DFT results

GaIn2AlMg10Ca2 [C2] was studied in HISS (remark: doubtful), where its average DOS within approximately ±0.4 eV of the Fermi level equals 0.260 states/eV per atom.

A sheet of GeSe [R-3m] (1 layer) was studied in TPSS (remark: doubtful), where its VBM depth below vacuum equals 5.70 eV. Experimentally, GeSe (orthorhombic layered, Pnma) has an ionisation energy of 5.48 eV (XPS).

The point defect Hf(Bi) in BiScBa2O6 [Fm-3m] (1 in 4) was studied in r2SCAN meta-GGA (remark: doubtful), where its cell spin magnetic moment equals 0.328 μ_B and its largest local magnetic moment (spin contribution) equals 0.026 μ_B.

A neutral Au-on-Pd antisite (site 2 of 3) in Pd5AuAl6 [P2/m] (24-atom cell) was studied in DFT (PBEsol), where its average DOS within approximately ±0.4 eV of the Fermi level equals 0.254 states/eV per atom.